First-principles data

Task: estimate the PET-OMat-S (machine-learned potential) result for rhombohedral Hf4Ga2BC (R3m) (periodic 1/1 multilayer).
Answer: G_VRH 67.43 GPa, Young's modulus E in the Hill approximation 170.0 GPa, second-order elastic constant C11 217.8 GPa, second-order elastic constant C12 77.22 GPa, second-order elastic constant C13 71.06 GPa and second-order elastic constant C33 192.7 GPa

Task: estimate the DFT-r2SCAN result for Ta5VPd2 (P-4m2).
Answer: DOS near EF (about ±0.4 eV) 0.860 states/eV per atom, spin polarisation near the Fermi level 13.40 % and maximum local spin moment 1.239 μB

Task: estimate the DFT-PBEsol result for U2SOTe2 (P-4m2) (1 + 1 superlattice).
Answer: net magnetization 0.66 Bohr magnetons per atom

Q: What does DFT-r2SCAN give for BaPdRuGe2 (I-4m2)?
A: The lattice constant a is 4.196 angstrom, the c is 12.35 angstrom, the mass density is 7.486 g/cm3, the mean nearest-neighbour (NN) spacing is 2.660 angstrom and the Ge–neighbour distance averaged over the 4 closest atoms is 2.456 angstrom.

Task: estimate the DFT-PBEsol result for cubic TaCo (Pm-3m) (remark: not the ground state).
Answer: DOS near EF (about ±0.4 eV) 1.146 states/eV per atom, spin polarisation near the Fermi level -8.29 % and maximum local spin moment 1.296 μB

Q: What does rMS-RPBEl give for tetragonal Mn2Fe4SnSi (P4/nmm) (periodic 2/2 multilayer) (remark: doubtful: it includes the strain energy of another functional's geometry)?
A: The E_f is -0.12 eV atom⁻¹.

Task: estimate the DFT-PBEsol result for A15 Mo3Si (Pm-3n).
Answer: E_f -0.37 eV atom⁻¹
Experimentally, it has a formation enthalpy of -125 kJ/mol, or -0.324 eV per atom (give or take 0.016, at 298 K, by combustion calorimetry).

Q: What does BLYP give for YSeF (C2/m)?
A: The theoretical energy band gap is 2.56 eV.